Computed values

r2SCAN run on tetragonal BaTeSe2 (#99), -1% biaxial strain parallel to (001) (remark: doubtful: the k-points may have missed a band edge, or a crossing of bands) finished: density of states within about 0.2 eV of the Fermi energy = 0.008 states/eV per atom
r2SCAN run on orthorhombic NbNaS3 (#38) finished: ΔEf = -1.05 eV per atom
r²SCAN+rVV10 run on orthorhombic SiS2 (#72) finished: volume = 24.3 A^3/atom [experiment: volume 24.96 Å³/atom (diffraction)]
PBEsol+D3 run on Bi3O4Br (P4/mmm) finished: conduction-band effective mass = 0.26 m_e
r2SCAN run on cubic IrRbKCsH6 (#216) finished: calculated band gap = 3.48 eV
HSE06 run on monoclinic ZnCd5S4Te2 (#8) finished: volume = 27.5 A^3/atom
r2SCAN run on orthorhombic Mg3Se2Te (#44) finished: crystallographic density Dx = 3.470 g/cm^3, mean nearest-neighbour distance = 2.610 Å, cell parameter a = 4.329 Å, unit-cell edge length b = 12.99 Å, unit-cell parameter c = 6.100 Å, ⟨d⟩ from the Mg site to its 4 NNs = 2.652 Å
r²SCAN+SOC run on BaRa3F8 (Pm-3m) finished: volume = 21.2 A^3/atom
PBEsol run on tetragonal In2Ag (#123) finished: ΔEf = -0.03 eV per atom
rev-vdW-DF2 run on PbSiC (Cm) (remark: doubtful: it includes the strain energy of another functional's geometry) finished: ΔEf = 0.63 eV per atom
PBEsol run on cubic TiCu3 (#225) finished: volume = 12.4 A^3/atom
SevenNet-l3i5+D3(BJ) (machine-learned potential) run on orthorhombic PbBa2F6 (#71) finished: bulk elastic modulus = 62 GPa
AFQMC run on rhombohedral SnAuAs (#160) finished: cohesive energy = 3.314 eV per atom
HSE06 run on monoclinic Hf2Y2O7 (#12) finished: calculated band gap = 5.98 eV
MS-B86bl run on Hf2InN (P63/mmc) finished: ΔEf = -1.01 eV per atom
r2SCAN run on SbAlF6 (R-3) finished: lowest q = 0 optical phonon frequency ν_opt (minus sign if imaginary) = 120.6 cm-1
HSE06 run on tetragonal PbSn8Ge (#83) (remark: doubtful) finished: density of states within about 0.4 eV of the Fermi energy = 0.387 states/eV per atom
PET-OMat-S+D3(BJ) (machine-learned potential) run on rhombohedral Bi3SbSe2Te4 (#160) finished: second-order elastic constant C44 = 25.11 GPa, ν (Hill average) = 0.288
vdW-DF-cx run on orthorhombic CoMo2P (#38), cell parameters taken from Ta2CoP finished: density of states within about 0.2 eV of the Fermi energy = 0.418 states/eV per atom, ⟨vF⟩ = 2.275 10⁵ m/s
rev-vdW-DF2 run on MgAuCuSn (F-43m), on the lattice of MgNiCuSn finished: density of states within about 0.2 eV of the Fermi energy = 0.248 states/eV per atom, ⟨vF⟩ = 10.23 10⁵ m/s
PBEsol run on tetragonal TaHf2C2N (#107) finished: second-order elastic constant C33 = 609.0 GPa, second-order elastic constant C44 = 169.5 GPa, direction-averaged Drude plasma frequency = 6.264 eV, ħω_p,ab = 6.940 eV, intraband plasma frequency ωp (E ∥ c) = 4.627 eV, direction-averaged ρλ = 10.46 10⁻¹⁶ Ω m²
r²SCAN+rVV10 run on SnSb2Se2Te2 (R3m) finished: ΔEf = -0.21 eV per atom
rVV10 run on monoclinic N2Se3O2 (#15) (remark: without LO-TO splitting) finished: highest phonon wavenumber at q = 0 (without LO–TO splitting) = 843 cm-1
r²SCAN+D3(BJ) run on tetragonal BiMgBaF (#129), +2% biaxial strain parallel to (001) finished: volume = 26.8 A^3/atom
r2SCAN run on orthorhombic NbTaCN (#51) finished: density of states within about 0.2 eV of the Fermi energy = 0.429 states/eV per atom
LDA run on orthorhombic Cd2Pt (#63), cell parameters taken from PtAg2 finished: density of states within about 0.2 eV of the Fermi energy = 0.314 states/eV per atom
LDA run on orthorhombic AlGaZnSc (#47) finished: lowest q = 0 optical phonon frequency ν_opt (minus sign if imaginary) = 123.2 cm-1
r2SCAN run on orthorhombic Sn2CuAu2Ni (#71), under uniaxial strain of +2.25% in the [001] direction, other dimensions fixed (remark: without LO-TO splitting) finished: highest phonon wavenumber at q = 0 (without LO–TO splitting) = 175 cm-1
r2SCAN run on NiVF6 (R-3) (remark: not the ground state; doubtful: the run may have ended in a false, metastable or unconverged electronic or spin state) finished: lowest q = 0 optical phonon frequency ν_opt (minus sign if imaginary) = -908.4 cm-1
HSE06 run on Ti3AuN2 (P63/mmc) finished: density of states within about 0.4 eV of the Fermi energy = 0.427 states/eV per atom
PBEsol run on monoclinic ordered Sc0.6Ga0.4N (#12) finished: bulk elastic modulus = 214 GPa
PBEsol run on cubic GaCo2Ta (#225), -3.6% biaxial strain parallel to (001) finished: volume = 12.6 A^3/atom [experiment: unstrained GaCo2Ta (Fm-3m): volume 12.99 Å³/atom (diffraction)]